When MgScS2I (I-4m2) is calculated with PBEsol, the lowest optical phonon at the zone centre (negative if imaginary) is 49.33 cm⁻¹, the mean electronic relative permittivity is 5.589, the long-wavelength refractive index (mean over directions) is 2.364 and the birefringence (extraordinary less ordinary index) is -0.115.
When TaWMo2 (P2/m) ((001) in-plane biaxial strain of -1%) is calculated with r2SCAN, the density of states within about 0.2 eV of the Fermi level is 0.383 states/eV per atom, the mean Fermi velocity is 7.784 10⁵ m/s, the energy relative to the unstrained cell is 4.615 meV/atom and the mean in-plane stress, positive in tension is -4.548 GPa.
When TiReS3Te (P3m1) is calculated with PBE+D3(BJ), the density is 6.448 g/cm³, the mean distance to the nearest neighbour is 2.456 Å, the lattice constant a is 3.341 Å, the lattice constant c is 12.19 Å and the mean distance from the Ti site to its 6 nearest neighbours is 2.577 Å.
We ran PBE0@PBE on GaAlN2 (R3m) and found that its computed smallest direct gap is 4.670 eV.
When TaCu (R-3m) is calculated with PET-MAD-S 1.6 (machine-learned potential), the volume is 15 Å³/atom.
When Sn3N4 (I-43d) is calculated with PBE (remark: doubtful: it includes the strain energy of another functional's geometry), the formation energy is 0.5 eV/atom.
We ran SevenNet-0 (machine-learned potential) on YVCoAg (Amm2) and found that its lowest optical phonon at the zone centre (negative if imaginary) is 77.54 cm⁻¹.
We ran PBEsol on GdAg3Si2 (P6/mmm) and found that its magnetic moment is 1.2 μB/atom.
We ran PBEsol on EuPd2Sn2 (P4/nmm) (+1.5% (100) biaxial strain, out-of-plane dimension fixed) and found that its mean distance to the nearest neighbour is 2.816 Å, its shortest distance from Eu to its first shell of neighbours is 3.479 Å and its longest distance from Eu to its first shell of neighbours is 3.612 Å.
When Ta2S5 (Cmmm) is calculated with LDA, the volume is 23 Å³/atom.
When Hf2N2S (P63/mmc) is calculated with PBE, the elastic constant C33 is 264.2 GPa, the elastic constant C44 is 74.02 GPa, the Poisson's ratio (Hill average) is 0.315, the longitudinal speed of sound in a polycrystal is 5.268 km/s, the transverse speed of sound in a polycrystal is 2.739 km/s and the elastic Debye temperature is 374.9 K.
When unstrained SnO2 (P42/mnm) is measured, the static permittivity is 9 (ceramic). We ran r2SCAN on anatase-type SnO2 ((001) in-plane biaxial strain of +1.2%) and found that its static dielectric constant is 9.
We ran PBEsol on ZrPtSi (Pnma) ((001) in-plane biaxial strain of +3%) and found that its lowest optical phonon at the zone centre (negative if imaginary) is 70.08 cm⁻¹.
We ran PBEsol on ZrTiSi2 (Pmn21) (+0.5% biaxial strain in the (001) plane) and found that its lattice constant a is 3.720 Å, its lattice constant b is 6.731 Å, its lattice constant c is 5.126 Å, its density is 5.052 g/cm³, its mean distance to the nearest neighbour is 2.532 Å and its shortest distance from Si to its first shell of neighbours is 2.435 Å.
When Ag3Au3Sn2 (R-3m) is calculated with r2SCAN, the volume is 19 Å³/atom.
When ZrMo3N4 (P-3m1) is calculated with SevenNet-0 (machine-learned potential), the volume is 11 Å³/atom.
In experiments on GaP (F-43m), the volume is 20.24 Å³/atom (diffraction). We ran PBE on zinc-blende GaP (F-43m) and found that its volume is 21 Å³/atom.
When Sr2HfSnO6 (P4/m) is calculated with PBE (remark: doubtful), the electron effective mass is 0.45 m_e.
We ran PBEsol on magnesite (MgCO3) (R-3c) (uniaxially strained by +3.6% along [11-20], zero transverse strain) and found that its computed band gap is 4.9 eV.
We ran WC on K3TaO8 (I-42m) ((001) in-plane biaxial strain of +0.75%) and found that its hole mass (harmonic mean over directions) is 3.687 m_e.
We ran PBEsol on Al2Rh (P4/mmm) and found that its density is 5.239 g/cm³, its mean distance to the nearest neighbour is 2.530 Å, its lattice constant a is 4.229 Å, its lattice constant c is 2.780 Å and its mean distance from the Rh site to its 10 nearest neighbours is 2.580 Å.
We ran PBE on Mn4SSeTe2 (R3m) (remark: doubtful) and found that its density of states within about 0.2 eV of the Fermi level is 0.381 states/eV per atom and its spin polarisation near the Fermi level is -45.93 %.
We ran PBE on Hf3ZrO8 (Amm2) (remark: doubtful) and found that its hole mass (harmonic mean over directions) is 1.259 m_e.
When RbSn2As3O12 (R-3) is calculated with r2SCAN, the density is 4.628 g/cm³, the mean distance to the nearest neighbour is 1.797 Å, the lattice constant a is 8.600 Å, the lattice constant c is 24.86 Å and the mean distance from the As site to its 4 nearest neighbours is 1.690 Å.
When NbSn3S8 (R-3m) is calculated with MACE-MPA-0 (machine-learned potential) (remark: without LO-TO splitting), the highest zone-center phonon is 316 cm-1.
We ran PBE on AgAuSn2 (P-3m1) (in the AgCuSn2 lattice) and found that its density of states within about 0.2 eV of the Fermi level is 0.337 states/eV per atom, its mean Fermi velocity is 10.86 10⁵ m/s, its Drude plasma energy (mean over directions) is 7.567 eV, its Drude plasma energy (in the basal plane) is 7.983 eV, its Drude plasma energy (along c) is 6.658 eV and its resistivity times mean free path, ρλ (mean over directions) is 10.21 10⁻¹⁶ Ω m².
We ran r2SCAN on TaWMo2S8 (P-6m2) (remark: doubtful) and found that its density of states within about 0.4 eV of the Fermi level is 0.170 states/eV per atom.
When AuFeOTe (Cmme) is calculated with PBE, the formation energy is -0.3 eV/atom.
We ran r2SCAN on Ga4Se3S (R3m) and found that its electron effective mass is 0.16 m_e.
When TaNbN2 (P-6) (-2.4% (0001) biaxial strain, out-of-plane dimension fixed) is calculated with PBEsol, the computed band gap is 0.0 eV.
In the lab, Co2FeIn (Fm-3m) shows a volume of 11.67 Å³/atom (diffraction). We ran SevenNet-l3i5 (machine-learned potential) on L21 Co2FeIn and found that its volume is 13 Å³/atom.
When VW3MoC4N (Cm) (ε_[100] = +2.25%, uniaxial) is calculated with r2SCAN, the longest distance from Mo to its first shell of neighbours is 2.229 Å and the mean transverse strain is -0.411 %.